According to MACE-MPA-0+D3(BJ) (machine-learned potential), LaYS3 in P3m1, trigonal (+0.5% [11-20] uniaxial strain) (remark: without LO-TO splitting) has an ω_max(Γ) of 286 cm⁻¹. According to DFT-LDA, GeSi5 in Imm2, orthorhombic (at 6 GPa) (remark: without LO-TO splitting) has an ω_max(Γ) of 543 cm⁻¹. At the DFT (PBEsol) level, a 2D slab of SbTe2 (remark: without LO-TO splitting) shows an ω_max(Γ) of 194 cm⁻¹. According to PET-OMat-S (machine-learned potential), PbCdSSe in Pmm2 (remark: without LO-TO splitting) has an ω_max(Γ) of 233 cm⁻¹. At the MACE-MPA-0 (machine-learned potential) level, Ru2CoNiSi8 in C2/m, monoclinic (remark: without LO-TO splitting) shows an ω_max(Γ) of 444 cm⁻¹. At the DFT (PBE) level, HfSiC2 in P3m1, trigonal (remark: without LO-TO splitting) shows an ω_max(Γ) of 803 cm⁻¹. According to DFT (PBE), rock-salt PbTe in Fm-3m, cubic (+1.5% [111] uniaxial strain) (remark: without LO-TO splitting) has an ω_max(Γ) of 26 cm⁻¹. Measurements on unstrained PbTe (Fm-3m) find a highest zone-centre phonon of 31.69 cm⁻¹ (300 K, zone-centre TO phonon). At the MACE-MPA-0 (machine-learned potential) level, FeIrNi2 in Pmm2, orthorhombic (remark: without LO-TO splitting) shows an ω_max(Γ) of 248 cm⁻¹. According to r2SCAN meta-GGA, SiGe7 in Pmm2, orthorhombic (remark: without LO-TO splitting) has an ω_max(Γ) of 397 cm⁻¹. At the DFT (PBE) level, a 2D slab of CrCl3 (remark: without LO-TO splitting) shows an ω_max(Γ) of 366 cm⁻¹. According to PET-OMAD-S (machine-learned potential), stumpflite (PtSb) (biaxial ε∥ = +1%, (11-20) plane) (remark: without LO-TO splitting) has an ω_max(Γ) of 170 cm⁻¹. According to PBE+D3(BJ), TiS2 in P-3m1, trigonal (keeping the ZrS2 lattice) (remark: without LO-TO splitting) has an ω_max(Γ) of 296 cm⁻¹. At the DFT (PBE) level, Ti2GaAl in P4/mmm, tetragonal (biaxial ε∥ = +2.25%, (001) plane) (remark: without LO-TO splitting) shows an ω_max(Γ) of 295 cm⁻¹. According to MACE-MPA-0 (machine-learned potential), Pb2FeBiO6 in Fm-3m, cubic (remark: not the ground state; without LO-TO splitting) has an ω_max(Γ) of 644 cm⁻¹. According to GFN1-xTB (tight binding), In2PAs in Pm (remark: without LO-TO splitting) has an ω_max(Γ) of 335 cm⁻¹. According to r2SCAN meta-GGA, antiperovskite Ca3PbO in Pm-3m, cubic (+2% [110] uniaxial strain) (remark: without LO-TO splitting) has an ω_max(Γ) of 301 cm⁻¹.